[r²SCAN] InGa3AlSb5 (Cm, monoclinic), ε_[1-100] = +3%, uniaxial: V/N = 30.7 Å³ per atom
[vdW-DF-cx] LaAgO3 (Pm-3m, cubic), fixed LaCuO3 cell: electronic DOS in a window of about ±0.2 eV centered on the Fermi energy = 0.147 states/eV per atom
[MACE-MPA-0 (machine-learned potential)] RuO2 (C2/m, monoclinic), -0.5% isotropic strain within the (001) plane: V/N = 11.6 Å³ per atom; vs lab value: unstrained RuO2 (P42/mnm): volume 10.45 Å³/atom (diffraction)
[evGW0@r2SCAN] Cd2SeS (Pmc21): calculated VBM–CBM gap = 1.90 eV
[TPSS] AgAlO2 (P63/mmc), +2.4% biaxial strain in the (11-20) plane: median photon energy of the optical transitions = 4.529 eV, E_strain = 15.24 meV atom⁻¹, ⟨σ∥⟩ (tension positive) = 8.931 GPa
[HSE06] MgCu2SiSSe3 (Cm, monoclinic), -0.8% isotropic strain within the (001) plane: calculated VBM–CBM gap = 2.24 eV
[PBEsol] Sc2MoO6 (I-42m, tetragonal): elastic stiffness constant C33 = 256.9 GPa, elastic stiffness constant C44 = 51.96 GPa, VRH Poisson's ratio = 0.344, longitudinal sound speed in the polycrystalline material = 7.289 km/s, transverse elastic wave velocity in the polycrystal = 3.554 km/s, Debye temperature derived from elastic moduli = 519.0 K
[HSE06] LuSc3In2F14 (Imm2, orthorhombic): calculated VBM–CBM gap = 4.97 eV